tetragonal ordered Zn0.5Hg0.5Se (P-4m2, #115)
functional: hybrid DFT (HSE06)
computed E_g: 0.88 eV

monoclinic BiSI (P21/m, #11)
functional: DD-RSH-CAM
computed E_g: 2.42 eV
lab value: BiSI (Pnma): band gap 1.63 eV (band-edge photoluminescence peak at room temperature)

orthorhombic MgSeO4 (Cmcm, #63), in the MgMoO4 lattice
functional: DFT (r2SCAN)
computed E_g: 3.69 eV

tetragonal B3N2P (I-4m2, #119), ε = -2.4% along [110], all other strain components zero
functional: PBEsol+D3(BJ)
computed E_g: 0.75 eV

monoclinic Ag2CdGeSeTe3 (Cm, #8)
functional: rSCAN
remark: doubtful: the gap is so narrow that the bands may be crossed or inverted
computed E_g: 0.12 eV

BaO4 (P2/m)
functional: r²SCAN+D3(BJ)
computed E_g: 0.00 eV

tetragonal NaBGeO4 (I-4, #82)
functional: DFT-PBEsol
computed E_g: 4.50 eV

tetragonal ordered In0.5Al0.5P (P-4m2, #115), +1.5% (110) biaxial strain
functional: hybrid DFT (HSE06)
computed E_g: 2.11 eV
lab value: In0.5Al0.5P (alloy, F-43m): smallest direct gap 2.69 eV (film, 5 K)